Simulation summary

UPTe [I4/mmm] was studied in GGA-PBE, where its volume equals 23.6 A^3/atom. Measurements on it find a volume of 23.85 Å³/atom (diffraction).
Within r2SCAN+U, NiFe$_{2}$TiO$_{6}$ [R3] is found to have a volume of 10.2 A^3/atom.
Li$_{2}$CoCrO$_{4}$ [R$\bar{3}$m] was studied in r2SCAN+U, where its energy of antiparallel relative to parallel spins with identical cell and atomic positions equals -90.1 meV per magnetic atom, its change in E$_{AFM}$ − E$_{FM}$ per 1% volume expansion equals 4.56 meV per magnetic atom, its volume expansion with ferromagnetically aligned spins relative to antiferromagnetically aligned spins equals 0.73 % and its local moment size ratio m$_{FM}$/m$_{AFM}$ equals 1.02.
Within r2SCAN+D4, OH$_{2}$I$_{2}$ [P2$_{1}$] is found to have a ρ of 3.85 g/cm³.
LiLa$_{2}$Zn$_{2}$ [P4/mbm] was studied in r²SCAN, where its ρ equals 5.33 g/cm³, its atomization energy per atom equals 2.67 eV atom⁻¹ and its DOS at E$_{F}$ equals 0.878 per eV per atom.
LuNiBi [P6$_{3}$mc] was studied in r²SCAN, where its ρ equals 11.75 g/cm³, its formation energy with respect to competing phases equals 117 meV per atom, its atomization energy per atom equals 4.33 eV atom⁻¹ and its DOS at E$_{F}$ equals 0.09 per eV per atom.
Within GGA-PBE, ScFe2Ir5 [I4/mmm] is found to have a ρ of 16.30 g/cm³, a formation energy with respect to competing phases of 15 meV per atom, an atomization energy per atom of 6.66 eV atom⁻¹ and a DOS at E$_{F}$ of 0.91 per eV per atom.
anhydrous lithium hydroxide (LiOH) [P6$_{3}$mc] was studied in r2SCAN+rVV10, where its net spin moment equals 0.00 Bohr magnetons per atom.
Within r2SCAN+rVV10, Cs$_{2}$NaGdBr$_{6}$ [Fm$\bar{3}$m] is found to have a ρ of 4.30 g/cm³, a formation energy with respect to competing phases of -13 meV per atom and an atomization energy per atom of 3.68 eV atom⁻¹. Experimentally, it has a density of 4.19 g/cm³.
ordered In$_{0.5}$Al$_{1.5}$Te$_{3}$ [P1] was studied in r²SCAN, where its ρ equals 4.71 g/cm³, its formation energy with respect to competing phases equals 11 meV per atom and its atomization energy per atom equals 3.20 eV atom⁻¹.
Fe9Si [Cmmm] was studied in GGA-PBE, where its maximum magnetic moment on an individual atom equals 2.39 μB, its J$_{s}$ equals 1.89 T, its magnitude of the spin polarisation P at the Fermi energy equals 7 % and its E(lowest non-FM order) − E(FM) equals 42 meV per magnetic atom.
CaC2-type barium dioxide was studied in HSE, where its calculated smallest direct band-gap energy E$_{g}$,dir equals 3.72 eV, its ρ equals 5.66 g/cm³ and its formation energy with respect to competing phases equals -205 meV per atom. When it is measured, the density is 5.43 g/cm³ (tetragonal).
Within r²SCAN, stannite Cu$_{2}$ZnGeTe$_{4}$ is found to have a volume of 27.2 A^3/atom.
Within r2SCAN+rVV10, Mn$_{2}$CrCl$_{7}$ [R$\bar{3}$m] is found to have a ρ of 2.89 g/cm³, a formation energy with respect to competing phases of 140 meV per atom and an atomization energy per atom of 3.48 eV atom⁻¹.
Within r²SCAN, Ba$_{3}$Mn$_{2}$Fe$_{2}$O$_{8}$ [P1] is found to have a volume of 17.2 A^3/atom.
Within r2SCAN+U, Li7V2F11 [C2/m] is found to have a volume of 9.5 A^3/atom.